Ga6InP7 (R3m, no. 160), ε_biax = -2% in the (0001) plane; AK13; calculated band gap 2.0 eV
MgSiPAs (I212121); r²SCAN; conduction-band effective mass 0.35 mₑ
Si2Sb2TeSe5 (P1), at 2 GPa; rVV10; calculated min. direct gap 0.225 eV
CaSrCl2Br2 (P-1, no. 2); BLYP (remark: doubtful: it includes the strain energy of another functional's geometry); mixing energy relative to SrClBr and CaClBr in the P21/m structure 4.092 meV/atom
LiAuRb2Se2 (C2/m, no. 12); evGW0@r2SCAN; calculated band gap 3.7 eV
SrGe2Cl6 (C2/m); r2SCAN+rVV10; crystallographic density D_x 3.080 g cm⁻³; mean nearest-neighbor separation 2.604 Å; lattice parameter a 16.17 Å; b-axis lattice constant 4.120 Å; c-axis length 7.233 Å; ∠(a, c) of the conventional cell 94.22 °
PdRb2F2Cl2 (Pmm2, no. 25); r²SCAN; V/N 26 Å3/atom
Au3Ta (P-6m2, no. 187); r²SCAN; crystallographic density D_x 18.16 g cm⁻³; mean nearest-neighbor separation 2.866 Å; lattice parameter a 2.942 Å; c-axis length 9.417 Å; shortest interatomic distance involving Au 2.840 Å
zircon (ZrSiO4), ε_biax = +3% in the (110) plane; r²SCAN; total (electronic + ionic) dielectric constant 14; vs expt.: unstrained ZrSiO4 (zircon, I41/amd): static permittivity 12 (ceramic, approximate value)
CdIn2Se4 (cadmium indium selenide) (P-42m, no. 111); GGA-PBEsol; calculated min. direct gap 0.889 eV; vs expt.: smallest direct gap 1.72 eV (photocurrent spectral response in a photoelectrochemical cell)
ordered Na2S0.5Se0.5 (R-3m, no. 166); LDA; calculated band gap 2.0 eV
Sn4Mg2S5Se (Pmm2, no. 25); r2SCAN+SOC; V/N 23 Å3/atom
SnSb2O6 (C2/c, no. 15); r²SCAN (remark: doubtful: differences from other cells or methods may come from unequal k-meshes, smearings or other settings); softest optical mode frequency at q = 0 (negative if unstable) 66.23 cm^-1
InSr2O3Cl (P4/nmm, no. 129); r²SCAN; V/N 17 Å3/atom
MoVN (P4/nmm, no. 129); optB86b-vdW; density of states within about 0.2 eV of the Fermi energy 0.596 states/eV per atom
ordered ScSi0.75Ge0.25 (Cm, no. 8); rSCAN; density of states within about 0.4 eV of the Fermi energy 0.490 states/eV per atom